[DFT-PBE] Sr2HfZrO6 (R3m): volume per atom = 14.4 Å^3/atom
[DFT (LDA)] SiGe7 (P3m1), neutral point defect V_Ge (site 3 of 7), 72-atom host supercell (remark: doubtful): net μ_spin per cell = 0.250 Bohr magnetons, max. atomic spin moment ms = 0.086 Bohr magnetons
[PBE+D3(BJ)] Mo2S2SeTe (P3m1), neutral point defect V_Mo (next to 6 S), 24-atom host supercell, chemical potentials taken from the elemental phases: energy of formation = 6.57 eV
[SevenNet-0 (machine-learned potential)] LiAgTaNbO6 (C2): bulk elastic modulus = 74 GPa
[MACE-MPA-0 (machine-learned potential)] FePtNi2 (Cmmm), neutral point defect V_Pt, 32-atom host supercell, chemical potentials taken from the elemental phases: energy of formation = 2.02 eV
[PBE+D3(BJ)] (11-20) MgHg2S2Se surface (P3m1), 8.4 Å thick film: IP = 5.74 eV
[rev-vdW-DF2] Fe2SSe (P4mm), two-dimensional structure, thickness 1 layer: heat of formation = -0.38 eV/atom
[GFN1-xTB (tight binding)] Si4C3Ge (P-4m2), point defect B_C (site 2 of 2), substitution level 1/12: density of states within about 0.4 eV of the Fermi energy = 0.104 states/eV per atom
[EAM (force field)] (11-20) CoAl3 surface (R-3m), 4.2 Å thick film: surface energy γ = 2.00 J m-2
[PET-OMAD-S (machine-learned potential)] GaAl4P3As2 (R3m): single-crystal elastic constant C44 = 35.14 GPa
[DFT-r2SCAN] (010) Mo3Al surface (Immm), 6.6 Å thick film: work function = 4.85 eV
[HSE06@PBE] (100) θ-alumina surface (C2/m), 11.6 Å thick film: computed lowest direct bandgap = 6.222 eV [experiment: bulk Al2O3 (α, R-3c): band gap = 8.7 eV (single crystal)]
[PBE+D3(BJ)] HfTiS4 (P2/m), two-dimensional structure, thickness 1 layer: directionally averaged hole effective mass (harmonic mean) = 0.193 m_0
[DFT-PBE] (11-20) Li3LaCSe surface (P3m1), 10.1 Å thick film: surface energy γ = 0.60 J m-2
[DFT-PBE] Mg4SnGeSi2N8 (P1): electron effective mass m* = 0.29 m_0
[DFT-PBE] Mg2Ga3AlO8 (Cm), point defect F_O (site 6 of 6), 12.5% F-doped: length of lattice vector a = 10.52 Å, b = 6.075 Å, c = 6.061 Å, average distance from the dopant site to its 4 nearest neighbors = 2.191 Å, lattice volume change on a per-atom basis = 6.114 %
[DFT-PBEsol] Cr4GaAlC2 (P-6m2), point defect Cd_Al, substitution level 1/4: density of states within about 0.4 eV of the Fermi energy = 0.859 states/eV per atom
[r2SCAN+D3(BJ)-ATM] TiSnGeSiO8 (P1) (remark: doubtful: it includes the strain energy of another functional's geometry): energy relative to the composition-weighted average of Sn2GeSiO8 and Ti2GeSiO8 in their C2 forms = 6.438 meV atom⁻¹
[DFT-HSE06] SnS2 (I41/amd): computed largest energy gap near the Fermi level = 2.014 eV, computed E_gap (HOMO-LUMO) = 2.014 eV [experiment: SnS2 (CdI2 type, P-3m1): band gap = 2.22 eV (single crystal, 300 K, indirect, allowed transitions, optical absorption)]
[LAK] W3Mo5N8 (P-6m2): density of states within about 0.4 eV of the Fermi energy = 0.351 states/eV per atom
[DFT-PBEsol] BST50 (BaSrTi2O6) (I4mm), neutral point defect V_O (site 1 of 2), 30-atom host supercell: mean outward relaxation of the nearest neighbours around the defect = 0.098 Å, displacement d_max of the most displaced host atom = 0.195 Å
[DFT-r2SCAN] SnGeSi (P3m1), neutral point defect V_Si (next to 3 Si and 1 Sn), 24-atom host supercell, chemical potentials taken from the elemental phases: energy of formation = 1.78 eV
[r2SCAN+SOC] Zr2Al (I4/mcm), neutral point defect V_Al, 24-atom supercell, Al-rich conditions (remark: doubtful: it includes the strain energy of another functional's geometry): energy of formation = 2.41 eV
[SevenNet-0 (machine-learned potential)] Mg2CdZnO4 (Cm), point defect In_Mg (site 2 of 2), substitution level 1/8: substitutional energy = 2.84 eV
[DFT-PBEsol] Sn2Si2SSe7 (P1) (remark: doubtful: it includes the strain energy of another functional's geometry): heat of formation = -0.36 eV/atom
[DFT (LDA)] Nb2CAl (R-3m), point defect P_C, substitution level 1/7: density of states within about 0.4 eV of the Fermi energy = 0.591 states/eV per atom
[DFT-r2SCAN] LaPd2Ge2 (I4/mmm), (100) surface, 6.5 Å film (remark: doubtful: it includes the strain energy of another functional's geometry): surface energy γ = 1.31 J m-2
[DFT-PBE] RuCu2Al6 (P-3m1), neutral point defect V_Ru, 36-atom host supercell: density of states within about 0.4 eV of the Fermi energy = 0.369 states/eV per atom
[PBE+D3(BJ)] La4S3Te3 (Cm), point defect I_Te (site 3 of 3), substitution level 1/9 (remark: doubtful: the moment doesn't fit the electron count, so bands are partly filled on this k-mesh): computed largest energy gap near the Fermi level = 0.868 eV, computed E_gap (HOMO-LUMO) = 0.000 eV
[DFT-HSE06] ScCl3, Te substituting for Cl in a sheet, 1 in 24 (remark: doubtful): computed largest energy gap near the Fermi level = 1.954 eV
[DFT-PBEsol] wurtzite GaAs (P63mc): length of lattice vector a = 3.990 Å, c = 6.575 Å [experiment: a = 3.989, c = 6.564 Å (powder)]
[PBEsol+D3(BJ)] (010) In3PAsSb surface (Imm2), 6.5 Å thick film: IP = 4.64 eV